Calculated properties

monoclinic Ti5Nb3C4 [Cm, No. 8]
functional: r²SCAN
a: 10.62 Å
cell parameter along the b axis: 6.100 Å
lattice parameter c: 6.114 Å

La2GaAl2Ge [P-6m2]
functional: HSE
remark: doubtful: it includes the strain energy of another functional's geometry
formation energy from the elements: -0.78 eV per atom

wurtzite InP [P6_3mc, No. 186], Ta at the In position (Ta_In), 1 in 18
functional: M05-2X
remark: doubtful: the step to a band edge, which was taken from another method's bands, may not hold here
calculated largest energy gap near the Fermi level: 3.269 eV
calculated energy gap between occupied and unoccupied states: 3.269 eV
expt.: InP (P63mc): band gap 1.42 eV (nanostructure, 300 K, photoluminescence)

Sr2GdRuO6 [P21/c]
functional: r²SCAN
remark: not the ground state
calculated largest energy gap near the Fermi level: 1.004 eV
calculated energy gap between occupied and unoccupied states: 1.004 eV

La2Ag3GaAl4 [P-4m2], Ge substituting for Ga, 1 in 4
functional: LDA
remark: doubtful: it includes the strain energy of another functional's geometry
substitutional energy: 0.03 eV

MgCN2 [I-42d], (110) surface, 6.3 Å film
functional: HISS
VBM depth below vacuum: 7.80 eV

TiPd8 [I4/mmm]
functional: r²SCAN
formation energy from the elements: -0.37 eV per atom

orthorhombic Ag5Al (010) [Cmmm, No. 65], 18.1 Å film
functional: HSE
calculated band gap E_g: 0.00 eV

cubic NiGe2 [Fm-3m, No. 225], neutral C interstitial (C_i), 24-atom cell
functional: LAK
density of states within about 0.4 eV of the Fermi energy: 0.367 states/eV per atom

monoclinic MoIr4Cu3Al4 (100) [C2, No. 5], 8.1 Å film
functional: r2SCAN+SOC
E_vac − E_F: 4.74 eV

AgBiF4 [P4/mmm], (101) surface, 9.8 Å film
functional: GGA-PBEsol
calculated E_g^dir: 2.051 eV

hexagonal Ti4AlC3 [P6_3/mmc, No. 194]
functional: TM
density of states within about 0.4 eV of the Fermi energy: 0.279 states/eV per atom

cubic YGa3 [Pm-3m, No. 221], La at the Y position (La_Y), 1 in 8
functional: MACE-MPA-0 (machine-learned potential)
substitutional energy: 0.26 eV

Nb14MoIn [P4/mmm], neutral Nb vacancy (site 5 of 5), 32-atom cell
functional: r²SCAN
remark: doubtful: the result may have an error that comes from the set-up or the analysis
mean outward relaxation of the nearest neighbours around the defect: -0.027 Å

triclinic ordered Sn0.5Ge0.4375Si0.0625 [P1, No. 1], P at the Ge position (P_Ge) (site 6 of 7), 1 in 14
functional: GGA-PBEsol
density of states within about 0.4 eV of the Fermi energy: 0.177 states/eV per atom

hexagonal ScTe [P6_3/mmc, No. 194], S at the Te position (S_Te) (site 2 of 2), 25% S
functional: HSE
remark: doubtful: the average over energy may be far from the value at the Fermi level itself, and can even change the other way
density of states within about 0.4 eV of the Fermi energy: 0.468 states/eV per atom

ZrCuSn [P-6m2], (11-20) surface, 6.6 Å film
functional: HSE
remark: doubtful: it includes the strain energy of another functional's geometry
surface energy: 1.55 J m-2

tetragonal BaRu2BP [I4mm, No. 107]
functional: r²SCAN
C33: 111.8 GPa
C44: 27.68 GPa
Poisson's ratio (Voigt–Reuss–Hill average): 0.272
longitudinal wave velocity of the polycrystalline aggregate: 4.927 km s⁻¹
transverse acoustic velocity v_T in polycrystalline form: 2.759 km s⁻¹
Θ_D (elastic): 343.7 K

rhombohedral CaPdAgZn (11-20) [R3m, No. 160], 8.8 Å film
functional: LDA
density of states within about 0.2 eV of the Fermi energy: 0.452 states/eV per atom

tetragonal Sr2Au3Al4Sb [P-4m2, No. 115]
functional: GGA-PBEsol
density of states within about 0.4 eV of the Fermi energy: 0.422 states/eV per atom

tetragonal VW3Cr4 (110) [P4/mmm, No. 123], 8.4 Å film
functional: r²SCAN
mean nearest-neighbour (NN) spacing: 2.505 Å
slab thickness d between the centres of the outermost atoms: 6.323 Å
shortest nearest-neighbor distance: 2.449 Å

tetragonal Ti4MoC4 (001) [I4/m, No. 87], 6.5 Å film
functional: HSEsol+SOC
calculated band gap E_g: 0.00 eV

rhombohedral Au4AgZn2Al [R-3m, No. 166], neutral Zn on the Ag site (Zn_Ag), 32-atom cell, from the pure elements
functional: GGA-PBEsol
ΔE_f: -0.26 eV

Mg7ReP4N12 [P1], middle pair
functional: TM
remark: doubtful: it includes the strain energy of another functional's geometry
defect pairing energy (negative when pairing is favourable): -2.987 eV

tetragonal YNiP2 [I-4m2, No. 119]
functional: GGA-PBEsol
C13: 84.86 GPa
C33: 229.7 GPa
C44: 104.1 GPa
Poisson's ratio (Voigt–Reuss–Hill average): 0.233
longitudinal wave velocity of the polycrystalline aggregate: 6.805 km s⁻¹
transverse acoustic velocity v_T in polycrystalline form: 4.015 km s⁻¹

cubic YFeF6 [Fm-3m, No. 225]
functional: HSE
remark: doubtful: it includes the strain energy of another functional's geometry
formation energy from the elements: -3.51 eV per atom

LiIrF6 [R-3], Na substituting for Li, 1 in 4
functional: r2SCAN+D3(BJ)
total spin magnetic moment of the cell: 8 Bohr magnetons
largest atomic spin magnetic moment: 1.059 Bohr magnetons

triclinic ordered Cd0.2Mg0.2Zn0.6O [P1, No. 1]
functional: GGA-PBEsol
formation energy from the elements: -1.63 eV per atom

LuNi4Cd [F-43m], neutral Ni vacancy, 24-atom cell, from the pure elements
functional: HSE
remark: doubtful: it includes the strain energy of another functional's geometry
ΔE_f: 1.50 eV

orthorhombic TaNbNi (110) [Fmmm, No. 69], 4.2 Å film
functional: HSE
calculated band gap E_g: 0.00 eV

hexagonal V4InC2As [P-6m2, No. 187]
functional: PBEsol+DMFT
maximum dynamically screened moment of a d shell in the paramagnetic state: 0.193 Bohr magnetons
largest instantaneous d-electron local moment: 1.813 Bohr magnetons

monoclinic TaW2 [P2_1/m, No. 11]
functional: PET-OMAD-S (machine-learned potential)
bulk modulus B: 252 GPa